Simulation summary

According to r2SCAN meta-GGA, the point defect As(Se) in a sheet of Sn3S4Se2 (25% As) (remark: doubtful) has a work function of 6.38 eV.
According to r2SCAN meta-GGA, the Al2C (10-10) surface in P6_3/mmc (13.5 Å film) has an average nearest-neighbor distance of 2.043 angstrom, a film thickness t from the outermost nuclear positions of 12.27 angstrom and a minimum distance between any two atoms of 1.966 angstrom.
At the SevenNet-0 (machine-learned potential) level, the (010) surface of Sc6AsS5 in C2/m (5.5 Å film) shows a specific surface energy of 0.90 J m⁻².
At the HSE06 hybrid DFT level, the neutral point defect N(i) in Ir2InO6 in P-31m (27-atom cell, from the pure elements) (remark: doubtful: it includes the strain energy of another functional's geometry) shows an E_f of 2.95 eV.
According to r2SCAN+D3(BJ), In2Ga2TeSe2S in Pm has a ρ of 5.113 g cm⁻³, an average nearest-neighbor distance of 2.491 angstrom, a unit-cell parameter a of 6.777 angstrom, a lattice constant b of 3.894 angstrom, a unit-cell edge length c of 8.723 angstrom and a β (conventional cell) of 104.4 °.
According to r2SCAN meta-GGA, Cu2CdSiS2Se2 in C2 has a unit-cell parameter a of 11.87 angstrom, a lattice constant b of 5.591 angstrom and a unit-cell edge length c of 5.600 angstrom.
At the DFT (PBEsol) level, the point defect As(Te) (site 3 of 6) in Cd4Hg3SeTe6 in P1 (1 in 12) shows a computed highest occupied to lowest unoccupied eigenvalue gap of 0.000 eV.
At the AM05 level, the neutral point defect Va(Al) in Ag2AlTe3 in Cc (36-atom cell) shows a density of states within about 0.4 eV of the Fermi energy of 0.542 states/eV per atom.
At the r2SCAN meta-GGA level, the CrGeO4 (110) surface in I4_1md (8.8 Å film) shows an average nearest-neighbor distance of 1.826 angstrom, a film thickness t from the outermost nuclear positions of 8.502 angstrom and a minimum distance between any two atoms of 1.747 angstrom.
At the rev-vdW-DF2 level, the (110) surface of SrPo in Fm-3m (11.9 Å film) shows an E_vac − E_VBM of 4.13 eV.
According to HSE06 hybrid DFT, a neutral Sn vacancy in La2FeSnO6 in R-3 (40-atom cell, from the pure elements) (remark: not the ground state) has an E_f of 0.95 eV.
At the r2SCAN meta-GGA level, the EuIrSn2 (001) surface in Cmcm (15.0 Å film) shows a work function of 4.01 eV.
According to r2SCAN+D4, a two-dimensional (2D) nanosheet of ordered Sb2S0.5Te2.5 in Cm (3 layers) has an energy of cleavage of 0.25 J m⁻².
According to r2SCAN meta-GGA, the point defect Al(In) in α′-Ag3In in Pm-3m (1 in 8) has a unit-cell parameter a of 4.169 angstrom, an average of the 12 shortest interatomic distances from the doping site of 2.895 angstrom and a relative change in mean atomic volume of -1.149 %.
At the HSE12s level, the MgZn2O3 (10-10) surface in P-3m1 (7.8 Å film) (remark: doubtful: it includes the strain energy of another functional's geometry) shows a specific surface energy of 2.21 J m⁻².
According to HSE06 hybrid DFT, a neutral In vacancy (site 2 of 4) in In4Ga3P2As5 in R3m (42-atom cell, from the pure elements) (remark: doubtful: it includes the strain energy of another functional's geometry) has an E_f of 3.86 eV.
At the r2SCAN meta-GGA level, a vanadium-for-Ti substitution in Ti2PS2 in R-3m (1 in 14) shows a density of states within about 0.4 eV of the Fermi energy of 0.428 states/eV per atom, a near-EF spin polarization of 5.21 %, a total magnetic moment per cell of 2.162 μ_B and a maximum local spin moment of 1.748 μ_B.
According to r2SCAN meta-GGA, a neutral Mg vacancy in MgRuCoGe in F-43m (32-atom cell) has an average outward displacement of the defect's nearest neighbors of -0.097 angstrom and a displacement d_max of the most displaced host atom of 0.187 angstrom.
According to r2SCAN meta-GGA, the strontium zinc oxide (100) surface in Pnma (11.6 Å film) (remark: doubtful: the cells may differ in a second way, such as a distortion that only some of them made, so their differences needn't come from the stated change) has a computed direct gap Eg,dir of 1.510 eV. As measured, SrZnO2 (Pnma) has a band gap of 3.95 eV (nanostructure, optical absorption edge).
According to SevenNet-0 (machine-learned potential), the (110) surface of NaAuC2 in P4/mmm (5.3 Å film) has a specific surface energy of 0.13 J m⁻².
At the HSE12s level, Mo6CoRh in Pm-3 shows a computed energy gap of 0.00 eV.
At the r2SCAN meta-GGA level, B substituting for Si (next to 4 Si) in GeSi2 in P2/m (12.5% B) shows a unit-cell parameter a of 6.605 angstrom, a lattice constant b of 3.774 angstrom, a unit-cell edge length c of 9.354 angstrom, an average of the 4 shortest interatomic distances from the doping site of 2.108 angstrom and a relative change in mean atomic volume of -7.170 %.
At the GFN1-xTB (tight binding) level, Te substituting for As (site 1 of 2) in B5N3As2 in Cm (1 in 6) shows a computed max. energy gap near EF of 0.887 eV and a computed highest occupied to lowest unoccupied eigenvalue gap of 0.000 eV.
According to HSE06 hybrid DFT, KZnSb in P-6m2 has a unit-cell parameter a of 4.536 angstrom, a unit-cell edge length c of 5.418 angstrom, a ρ of 3.892 g cm⁻³, an average nearest-neighbor distance of 3.002 angstrom and a minimum distance between any two atoms of 2.619 angstrom.